DFT results

formula	symmetry	method	compression modulus [GPa]	experiment
cubic CaCl2	Fm-3m	PBE+D3(BJ)	43	-
monoclinic TlBiSe2	C2/m	PBEsol	43	TlBiSe2 (R-3m): bulk modulus = 35.1 GPa (powder, equation of state under pressure)
trigonal BaAlSiH	P3m1	PBEsol	54	-
NiAs-type NiBi	P6_3/mmc	PBEsol	106	-